- Fe2CoPt3Ni2 (Fmm2): PET-OMat-S (machine-learned potential) shear modulus (Hill average) 80.79 GPa, Young's modulus (Hill average) 211.5 GPa, highest zone-centre vibration of the computed cell 250.2 cm⁻¹, energy of mixing from FePt2Ni and FeCo2Ni in the Pmm2 structure -4.982 meV/atom
- ordered PtS0.25Se1.75 (Pm, monoclinic): PBEsol calculated band gap 0.00 eV
- (110)-oriented ordered LiCl0.5Br0.5 surface (P4/mmm, tetragonal), film thickness 10.7 Å: PBE+D3(BJ) calculated band gap 5.48 eV
- InAsSb2Se2Te4 (Imm2): PET-OMAD-S (machine-learned potential) energy of formation -0.03 eV per atom
- (0001)-oriented 4H-germanium surface (P6_3/mmc, hexagonal), slab thickness 19.7 Å, H-passivated: PET-MAD-S 1.6 (machine-learned potential) surface energy relative to the bulk and H2 molecules 0.343 J/m²
- WMoS4 (Pmma), sheet, 2 layers: PBE+D3(BJ) cleavage energy 0.56 J/m²
- ordered Nb4NiSn0.5Si0.5 (P422, tetragonal): BLYP volume 17.9 Å³ per atom
- Nb2SC MAX phase (P6_3/mmc, hexagonal): PBEsol lattice constant a 3.270 Å, lattice constant c 11.56 Å [experiment: a = 3.279, c = 11.49 Å (293 K, powder XRD)]
- ZrSnSe4 (P2/m, monoclinic): PBE+D3(BJ) volume 25.2 Å³ per atom
- EuPtGa3 (Fmm2, orthorhombic): PBEsol+U density of states within about 0.4 eV of the Fermi level 0.453 states/eV per atom, spin polarisation near the Fermi level 6.55 %, largest spin moment on one atom 6.704 μB
- ordered In0.5Al0.25Ga0.25As0.75Sb0.25 (Pm, monoclinic): PBEsol highest zone-centre vibration of the computed cell 327.0 cm⁻¹, energy of mixing from In2Ga2As3Sb and In2Al2As3Sb in the Pm structure -2.631 meV/atom
- ordered InSb0.5As0.5 (P-4m2, tetragonal): PET-OMat-S (machine-learned potential) elastic Debye temperature 205.6 K